Task: estimate the GGA-PBEsol result for GaAlSb2 in R3m (-2.25% uniaxial strain parallel to [0001]).
Answer: avg. transverse strain ε_T 0.509 %

Task: estimate the GFN1-xTB (tight binding) result for WMoS3Se in P3m1 (remark: doubtful: it relaxed to a cell whose proportions differ from the given one's by over 8%).
Answer: computed E_gap 0.2 eV

Q: What does MACE-MPA-0 (machine-learned potential) give for HfVN2 in P4/mmm (remark: not the ground state)?
A: The lowest zone-center optical phonon frequency (negative if imaginary) is 85.51 1/cm.

Q: What does vdW-DF give for InGaNAs in R3m (remark: without LO-TO splitting)?
A: The highest phonon wavenumber at q = 0 (without LO–TO splitting) is 445 1/cm.

Task: estimate the WC result for TaRuRhCo in Pmmm (external pressure of 7.5 GPa).
Answer: computed E_gap 0.0 eV

Task: estimate the r2SCAN meta-GGA result for MoSSe in P-6m2.
Answer: computed E_gap 0.7 eV
In the lab, MoSSe (P3m1) shows an optical gap of 1.68 eV (film, 1 layer, photoluminescence).

Task: estimate the r2SCAN meta-GGA result for Sr2AuN in Cmcm.
Answer: E_f -0.7 eV per atom

Task: estimate the RPBE result for TiWGe2 in Pmm2.
Answer: density of states N(E) averaged over approximately E_F ± 0.2 eV 0.427 states/eV per atom and avg. Fermi velocity v_F 5.623 10⁵ m/s

Task: estimate the GGA-PBEsol result for Nb3CN2 in C2/m (+3.6% uniaxial strain parallel to [001]).
Answer: density of states N(E) averaged over approximately E_F ± 0.4 eV 0.394 states/eV per atom

Task: estimate the DFT-LDA result for GeSiO4 in Cmmm (+4.5% shear, axes [001] and [010]).
Answer: lowest zone-center optical phonon frequency (negative if imaginary) 180.0 1/cm, mean clamped-ion dielectric constant 3.849 and mean long-wavelength refractive index 1.962

Task: estimate the DFT-LDA result for KO3Cl in Pnma (+6.75% shear, axes [001] and [100]).
Answer: energy relative to the unstrained structure 1.846 meV/atom and σ_shear 0.568 GPa

Task: estimate the RPBE result for nitratine (nitrate of soda) (under biaxial strain of +0.75% in the (0001) plane).
Answer: computed E_gap 3.1 eV

Task: estimate the vdW-DF-cx result for Y2AsPS8 in I-4m2.
Answer: computed E_gap 0.0 eV

Task: estimate the PBE+rVV10L result for YFeNi4Se8 in F-43m.
Answer: net magnetic moment μ 0.0 μB/atom

Task: estimate the GGA-PBE result for α-caesium lead iodide in Pm-3m.
Answer: E_f -1.1 eV per atom
In the lab, CsPbI3 (Pnma) shows a formation enthalpy of -538.9 kJ/mol (solution calorimetry in DMSO).

Q: What does GGA-PBE give for PdAg3Co2Sn2 in Pm?
A: The mean atomic volume is 17 A^3/atom.